HSE06@PBE run on MgCdZnO3 (Cm), +1.5% biaxial strain in the (001) plane, other dimensions held finished: calculated lowest direct bandgap = 2.260 eV
HSE06@PBE run on InGaN2 (Pmn21), +1% uniaxial strain along [010] finished: calculated lowest direct bandgap = 1.226 eV [experiment: In0.5Ga0.5N (alloy, wurtzite, P63mc): band gap = 1.75 eV (film, 295 K, optical absorption)]
rev-vdW-DF2 run on LaRu4P12 (Im-3), -1% uniaxial strain along [001] finished: electronic density of states near the Fermi level (within about 0.4 eV) = 0.202 states/eV per atom
r²SCAN run on L21 NbRu2Al finished: volume per atom = 14.6 A^3/atom [experiment: volume = 14.43 Å³/atom (diffraction)]
PET-OMat-S (machine-learned potential) run on Na5Sb5P6H2 (Cm) finished: minimum optical phonon frequency ω_min at the Γ point (imaginary modes negative) = 44.33 cm^-1
SevenNet-l3i5+D3(BJ) (machine-learned potential) run on Sr4As2O (I4/mmm) finished: formation energy = -1.68 eV per atom
GGA-PBEsol run on BaGdSi4 (Immm), under biaxial strain of -1% in the (010) plane finished: a = 3.871 angstrom, b-axis lattice constant = 7.467 angstrom, c = 8.923 angstrom, theoretical density = 5.240 g/cm^3, average nearest-neighbour interatomic distance = 2.636 angstrom, d_min(Gd–first shell) = 3.075 angstrom
PET-OMat-S (machine-learned potential) run on Ti5W3 (Im-3m) finished: formation energy = 0.08 eV per atom
MACE-MPA-0 (machine-learned potential) run on L12 PdNi3 (Pm-3m) finished: minimum optical phonon frequency ω_min at the Γ point (imaginary modes negative) = 149.7 cm^-1
RPBE run on HfMoN2 (P-6m2), under biaxial strain of +0.5% in the (11-20) plane finished: volume per atom = 11.1 A^3/atom
WC run on Al2AsSb (P-4m2) finished: volume per atom = 25.9 A^3/atom
GGA-PBE run on rock-salt LaS (Fm-3m), at 1 GPa finished: electronic density of states near the Fermi level (within about 0.2 eV) = 0.577 states/eV per atom, average v_F = 6.891 10⁵ m/s, orientationally averaged unscreened plasma frequency = 5.747 eV, mean ρ_0 × λ over crystal directions = 11.18 10⁻¹⁶ Ω m²
r²SCAN run on Cu3In2AlO6 (C2/m), under biaxial strain of +4.5% in the (010) plane (remark: doubtful: it includes the strain energy of another functional's geometry) finished: E_strain = 49.67 meV atom⁻¹
GW (G0W0@PBE) run on wurtzite MgO (P63mc), +2% biaxial strain in the (11-20) plane finished: calculated lowest direct bandgap = 5.601 eV [experiment: unstrained MgO (Fm-3m): band gap = 8.0 eV (probably optical gap)]
GGA-PBEsol run on Hf4C3N (Cmmm), under uniaxial strain of +1.5% in the [100] direction finished: volume per atom = 12.1 A^3/atom
MACE-MPA-0 (machine-learned potential) run on BaPbSn2O6 (Amm2) finished: formation energy = -1.93 eV per atom
GGA-PBEsol run on TaW2 (I4/mmm) finished: a = 3.183 angstrom, c = 9.597 angstrom, theoretical density = 18.74 g/cm^3, average nearest-neighbour interatomic distance = 2.742 angstrom
PET-OMat-S (machine-learned potential) run on Zn5S2Se2Te (I-4m2) finished: formation energy = -0.68 eV per atom
r²SCAN run on 1T-manganese ditelluride (P-3m1) finished: magnetization M = 1.04 μB per atom
GGA-PBE run on Bi7As3 (Cm), under biaxial strain of -1% in the (010) plane finished: calculated VBM–CBM gap = 0.00 eV
GFN1-xTB (tight binding) run on 2H-SiC (P63mc), -1% biaxial strain in the (0001) plane finished: E_strain = 3.542 meV atom⁻¹, average in-plane stress (σ_xx + σ_yy)/2 (tensile > 0) = -5.082 GPa
AM05 run on hexagonal-diamond germanium (P6_3/mmc) finished: incompressibility = 65 GPa [experiment: Ge (diamond, Fd-3m): bulk modulus = 76 GPa]
SevenNet-l3i5 (machine-learned potential) run on ScGaN2 (P4/mmm) finished: minimum optical phonon frequency ω_min at the Γ point (imaginary modes negative) = -65.87 cm^-1
GGA-PBE run on B2 cobalt aluminide (Pm-3m), under uniaxial strain of +4.5% in the [111] direction finished: minimum optical phonon frequency ω_min at the Γ point (imaginary modes negative) = 267.3 cm^-1